First-principles data

## Tl (space group Cmcm)
LDA results
density of states N(E) averaged over approximately E$_{F}$ ± 0.4 eV: 0.430 states/eV per atom
free-carrier plasma energy averaged over all directions: 7.835 eV
bulk resistivity × MFP, directional mean: 10.73 10⁻¹⁶ Ω m²

## NiAs-type PtBi (space group P6$_{3}$/mmc), neutral Pt vacancy defect, supercell of 32 atoms
LDA results
density of states N(E) averaged over approximately E$_{F}$ ± 0.4 eV: 0.464 states/eV per atom

## Zr$_{4}$CrN$_{5}$ (space group Immm), neutral Zr vacancy defect (site 1 of 2), supercell of 30 atoms
LDA results
remark: doubtful: the run may have ended in a false, metastable or unconverged electronic or spin state
density of states N(E) averaged over approximately E$_{F}$ ± 0.4 eV: 0.615 states/eV per atom
total spin magnetic moment of the cell: 0.015 Bohr magnetons
maximum spin magnetic moment on a single atom: 0.015 Bohr magnetons

## MoReSn$_{2}$S$_{8}$ (space group P3m1), neutral Sn vacancy defect (site 1 of 2), supercell of 36 atoms
PBE+D3(BJ) results
density of states N(E) averaged over approximately E$_{F}$ ± 0.4 eV: 0.443 states/eV per atom

## CSi5 (space group I-4m2)
optB88-vdW results
density of states N(E) averaged over approximately E$_{F}$ ± 0.4 eV: 0.072 states/eV per atom

## HfTiSi$_{2}$ (space group Pmn2$_{1}$), Ge incorporated on the Si sublattice (next to 3 Hf, 2 Si and 4 Ti), on 1 of 16 sublattice sites
r2SCAN results
density of states N(E) averaged over approximately E$_{F}$ ± 0.4 eV: 0.318 states/eV per atom

## Hf$_{3}$Rh$_{3}$Si$_{2}$Ge (space group P3)
LDA results
density of states N(E) averaged over approximately E$_{F}$ ± 0.4 eV: 0.574 states/eV per atom

## 2H-BaCoO$_{3}$
PBE results
density of states N(E) averaged over approximately E$_{F}$ ± 0.4 eV: 0.443 states/eV per atom
spin polarisation near the Fermi level: -75.27 %
maximum spin magnetic moment on a single atom: 0.777 Bohr magnetons
lab value: ordered moment = 0.53 μB (hexagonal, chains of face-sharing CoO6 octahedra, for Co, neutron powder diffraction)

## Zr2CN (space group R-3m), S substituting for N, 1 in 7
optB88-vdW results
density of states N(E) averaged over approximately E$_{F}$ ± 0.4 eV: 0.266 states/eV per atom

## ZrTe$_{2}$ (space group P$\bar{3}$m1), neutral Te interstitial, supercell of 27 atoms
PBE+D3(BJ) results
density of states N(E) averaged over approximately E$_{F}$ ± 0.4 eV: 0.474 states/eV per atom

## HfMoN2 (space group P-6m2)
r2SCAN results
density of states N(E) averaged over approximately E$_{F}$ ± 0.4 eV: 0.500 states/eV per atom

## hexagonal CuS
PBEsol results
density of states N(E) averaged over approximately E$_{F}$ ± 0.4 eV: 0.297 states/eV per atom

## LiMg$_{2}$Pt (space group R$\bar{3}$m), neutral Mg-on-Pt antisite, biaxially strained by +2% in the (111) plane, cell of 32 atoms
PBE results
density of states N(E) averaged over approximately E$_{F}$ ± 0.4 eV: 0.365 states/eV per atom

## Li$_{2}$PtOsO$_{6}$ (space group R$\bar{3}$), neutral Pt vacancy defect, supercell of 40 atoms
PBEsol results
density of states N(E) averaged over approximately E$_{F}$ ± 0.4 eV: 0.324 states/eV per atom

## Si$_{3}$GeSn$_{2}$ (space group P3m1), neutral Si-on-Ge antisite, supercell of 24 atoms
revTPSS results
density of states N(E) averaged over approximately E$_{F}$ ± 0.4 eV: 0.091 states/eV per atom

## hexagonal WC (space group P-6m2), Mo substituting for W, 12.5% Mo
AM05 results
density of states N(E) averaged over approximately E$_{F}$ ± 0.4 eV: 0.160 states/eV per atom

## Bi3Se4 (space group R-3m), S substituting for Se (6-fold site), 25% S
r²SCAN+D4 results
remark: doubtful
density of states N(E) averaged over approximately E$_{F}$ ± 0.4 eV: 0.322 states/eV per atom

## Nb$_{5}$Se$_{2}$S$_{2}$ (space group C2/m)
LAK results
density of states N(E) averaged over approximately E$_{F}$ ± 0.4 eV: 0.457 states/eV per atom

## B$_{2}$NAs (space group P1)
GFN1-xTB (tight binding) results
density of states N(E) averaged over approximately E$_{F}$ ± 0.4 eV: 0.189 states/eV per atom

## Al13Os4 (space group C2/m), Cd substituting for Al (site 1 of 7), 7.69% Cd
r²SCAN+rVV10 results
density of states N(E) averaged over approximately E$_{F}$ ± 0.4 eV: 0.248 states/eV per atom

## Ni$_{3}$Zn$_{3}$Ge$_{2}$ (space group Pmm2), Si incorporated on the Ge sublattice (site 1 of 2), x_Si = 12.5%
r2SCAN results
density of states N(E) averaged over approximately E$_{F}$ ± 0.4 eV: 0.395 states/eV per atom

## Pd$_{5}$Pt$_{3}$Ge$_{4}$Si$_{4}$ (space group Pm)
PBE results
density of states N(E) averaged over approximately E$_{F}$ ± 0.4 eV: 0.275 states/eV per atom

## TiVO4 (space group Pc)
PBEsol results
density of states N(E) averaged over approximately E$_{F}$ ± 0.4 eV: 0.371 states/eV per atom
spin polarisation near the Fermi level: 82.87 %
maximum spin magnetic moment on a single atom: 0.713 Bohr magnetons

## TaNbCo6 (space group Fm-3m)
rev-vdW-DF2 results
density of states N(E) averaged over approximately E$_{F}$ ± 0.4 eV: 1.025 states/eV per atom

## NbMoSe$_{2}$S$_{2}$ (space group P$\bar{6}$m2), Bi incorporated on the S sublattice, x_Bi = 25%
LDA results
density of states N(E) averaged over approximately E$_{F}$ ± 0.4 eV: 0.523 states/eV per atom

## HfZrC$_{2}$ (space group R$\bar{3}$m)
LDA results
density of states N(E) averaged over approximately E$_{F}$ ± 0.4 eV: 0.142 states/eV per atom

## PbSi$_{5}$ (space group P3m1), Ga incorporated on the Pb sublattice, on 1 of 4 sublattice sites
PBE results
density of states N(E) averaged over approximately E$_{F}$ ± 0.4 eV: 0.110 states/eV per atom

## PdPtNi$_{2}$Ge$_{2}$Si$_{2}$ (space group Pm)
revTPSS results
density of states N(E) averaged over approximately E$_{F}$ ± 0.4 eV: 0.287 states/eV per atom

## C49 TiSi$_{2}$, Hf incorporated on the Ti sublattice, x_Hf = 10%
PBE results
density of states N(E) averaged over approximately E$_{F}$ ± 0.4 eV: 0.296 states/eV per atom

## KWN2F (space group Pmmm), O substituting for F, 1 in 6
LDA results
density of states N(E) averaged over approximately E$_{F}$ ± 0.4 eV: 0.267 states/eV per atom

## Mn$_{9}$AgIr$_{2}$N$_{3}$ (space group P$\bar{3}$m1)
PBEsol results
density of states N(E) averaged over approximately E$_{F}$ ± 0.4 eV: 1.024 states/eV per atom
spin polarisation near the Fermi level: 24.57 %
maximum spin magnetic moment on a single atom: 2.810 Bohr magnetons

## Si$_{2}$CGe (space group R3m), B incorporated on the C sublattice, on 1 of 16 sublattice sites
PBEsol results
density of states N(E) averaged over approximately E$_{F}$ ± 0.4 eV: 0.211 states/eV per atom